Task: estimate the PBEsol result for Mg2NiS4 in Imma.
Answer: theoretical VBM–CBM gap 0.00 eV

Task: estimate the rev-vdW-DF2 result for ordered HfS1.5Se0.5 in C2/m.
Answer: average electron effective mass 0.42 mₑ

Task: estimate the r2SCAN result for Cd4SnSe4Te in R3m.
Answer: atomic volume 24.7 A^3/atom

Q: What does vdW-DF2 give for SnNi2Sb in P-6m2?
A: The E_form is 0.00 eV/atom.

Q: What does LDA give for W2S in C2/m (remark: doubtful: it includes the strain energy of another functional's geometry)?
A: The E_form is -0.18 eV/atom.

Q: What does PBEsol give for Ga in Pa-3?
A: The atomic volume is 18.2 A^3/atom.
Measurements on Ga (Cmcm) find a volume of 18.68 Å³/atom (257 K, diffraction).

Task: estimate the PET-OMat-S (machine-learned potential) result for In2B2N3Sb in Imm2.
Answer: E_form 0.11 eV/atom

Task: estimate the r2SCAN result for Ba2AlNbO6 (barium aluminum niobate) in Fm-3m (remark: doubtful).
Answer: average electron effective mass 1.07 mₑ

Task: estimate the OFR2 result for Co3MnHf2 in R-3m (-1.5% biaxial strain in the (0001) plane).
Answer: net magnetization 0.53 μB per atom

Task: estimate the PBEsol result for Ta3HfBe8 in Fmmm.
Answer: DOS near EF (about ±0.4 eV) 0.356 states/eV per atom, arithmetic mean of the Voigt and Reuss shear moduli 140.4 GPa, aggregate Young's modulus Y (VRH) 328.4 GPa, ν_VRH 0.169, polycrystalline longitudinal sound velocity 6.099 km s⁻¹ and transverse wave speed cT in a polycrystalline solid 3.848 km s⁻¹

Task: estimate the r2SCAN+rVV10 result for CaH2Te2 in P-3m1.
Answer: bulk modulus K 14 GPa

Q: What does HSE06 give for CaAl2S4 (calcium thioaluminate) in I422 (+0.8% uniaxial strain along [100])?
A: The average electron effective mass is 0.46 mₑ.